DFT results

At the r2SCAN+rVV10 level, Rb2CuInCl6 (R3) shows a total magnetic moment per atom of 0.00 μB per atom. Experimentally, ZnSe0.8S0.2 (P63mc) has a band gap of 2.84 eV (nanostructure, UV-vis absorption edge). At the HSE06 level, ordered ZnSe0.8S0.2 (R3m) shows a calculated direct gap E_g^dir of 2.46 eV.